DFT results

Q: What does DFT (r2SCAN) give for SbTe₆Ti₃ (No. 148)?
A: The volume per atom is 29 A^3/atom.

Q: What does SOGGA give for HfN (P-62m) (+3% biaxial strain in the (0001) plane, other dimensions held)?
A: The density of states within about 0.2 eV of the Fermi energy is 0.656 states/eV per atom, the total energy per atom referenced to zero strain is 36.73 meV/atom and the mean in-plane stress σ∥ (positive = tensile) is 15.10 GPa.

Q: What does DFT (LDA) give for C6H8N10O10 (P-1)?
A: The theoretical minimum direct band gap is 2.530 eV.

Q: What does DFT (LDA) give for Co₂FeGa (No. 123)?
A: The formation energy is -0.2 eV atom⁻¹.
Experiment gives Co2FeGa (Fm-3m) a formation enthalpy of -103 kJ/mol (give or take 0.027, at 298 K, by direct synthesis calorimetry).

Q: What does TM give for Ti3TaRu3Co (P4mm)?
A: The net magnetization is 0.2 Bohr magnetons per atom.

Q: What does DFT (r2SCAN) give for HfMoN₆Zr₄ (No. 6) (+1.2% uniaxial strain along [001])?
A: The volume per atom is 12 A^3/atom.

Task: estimate the hybrid DFT (HSE06) result for GaHf₃MnSb₂Zr₂ (No. 38) (spins ferromagnetic).
Answer: density of states within about 0.4 eV of the Fermi energy 0.375 states/eV per atom, DOS spin polarization near EF -5.86 % and largest on-site spin moment 4.472 μB

Task: estimate the DFT (LDA) result for C₂H₄O₂SSe (No. 7) (-1% uniaxial strain along [010]).
Answer: theoretical minimum direct band gap 3.181 eV

Q: What does AM05 give for KPb₂Rb₃Sr₂ (No. 6)?
A: The density of states within about 0.2 eV of the Fermi energy is 0.566 states/eV per atom.

Task: estimate the DFT (LDA) result for TaVO5 (Pmc21) (+3% biaxial strain in the (001) plane).
Answer: CBM effective mass 1.44 m_e

Task: estimate the DFT (r2SCAN) result for Ge₂N₂O (No. 36) (+0.75% uniaxial strain along [100]).
Answer: volume per atom 14 A^3/atom
In the lab, unstrained Ge2N2O (Cmc21) shows a volume of 13.68 Å³/atom (diffraction).

Q: What does HSE06+D3 give for BiPTeZn (No. 166) (-0.5% biaxial strain in the (0001) plane)?
A: The theoretical energy band gap is 0.9 eV.

Task: estimate the DFT (PBEsol) result for AgNbN2 (R-3m).
Answer: harmonic mean of the directional hole effective masses 0.276 m_e

Q: What does hybrid DFT (HSE06) give for Cu₉GeIn₂ (No. 123) (+1% biaxial strain in the (110) plane)?
A: The theoretical energy band gap is 0.0 eV.

Task: estimate the PET-MAD-S 1.6 (machine-learned potential) result for AgV₈ (No. 139).
Answer: B0 155 GPa

Q: What does DFT (r2SCAN) give for AlCuZr (No. 74)?
A: The density of states within about 0.2 eV of the Fermi energy is 1.097 states/eV per atom.